Simulation summary

- VPtS4 (space group P2/m): PBE+D3(BJ) D(E) averaged from about 0.2 eV below to about 0.2 eV above E_F 0.431 states/eV per atom, spin polarization near E_F 74.91 %, largest local spin magnetic moment μ_spin 1.118 Bohr magnetons
- In2ClBr, sheet: HSE06@PBE (remark: doubtful) conduction band minimum below the vacuum level 2.35 eV
- AlB2GaN4 (space group P3m1, trigonal), biaxial ε_∥ = -1.5%, (0001) plane: PBEsol theoretical lowest direct bandgap 2.481 eV
- IrNb3 (space group Pm-3n, cubic), +2.4% (001) biaxial strain, out-of-plane dimension fixed: PET-OMAD-S (machine-learned potential) total energy per atom referenced to zero strain 27.69 meV/atom, avg. in-plane stress (+ = tension) 10.54 GPa
- ReSTe (space group F-43m): r²SCAN V/N 21.7 Å^3/atom [lab value: volume 21.19 Å³/atom (diffraction)]
- CGe3Si3Sn (space group Pm, monoclinic): PBEsol V/N 19.7 Å^3/atom
- NaCl-type potassium iodide, -1.5% [110] uniaxial strain: HSE06@PBE theoretical energy gap 4.88 eV [lab value: unstrained KI (rocksalt, Fm-3m): band gap 6.2 eV]
- InNaO (space group P4/mmm, tetragonal), +2.4% (001) biaxial strain, out-of-plane dimension fixed: LDA theoretical energy gap 0.00 eV
- FMg2ScSe3 (space group P-6m2, hexagonal), biaxial ε_∥ = +1.5%, (0001) plane: PBEsol frequency of the lowest Γ-point optical mode (negative values denote imaginary frequencies) 83.44 1/cm, mean electronic dielectric constant ε_∞ 7.865, n_∞ (orientational average) 2.804
- Si8Ti3V (space group Amm2, orthorhombic): r²SCAN ΔE_f -0.47 eV per atom
- Ga2AlP2As (space group P3m1): HSE06@PBE theoretical lowest direct bandgap 2.340 eV
- Ag2CuSn (space group Pmm2, orthorhombic), +0.5% [001] uniaxial strain: r²SCAN theoretical energy gap 0.00 eV
- MgNiO8V4 (space group Cc, monoclinic): PBE+U V/N 11.2 Å^3/atom
- β-indium monoselenide, biaxial ε_∥ = -0.8%, (0001) plane: MACE-MPA-0+D3(BJ) (machine-learned potential) V/N 30.0 Å^3/atom
- AsB2In2P3 (space group Pmm2, orthorhombic): PBEsol ΔE_f 0.09 eV per atom
- CdZnSn2O6 (space group R3): SevenNet-l3i5 (machine-learned potential) frequency of the lowest Γ-point optical mode (negative values denote imaginary frequencies) 97.14 1/cm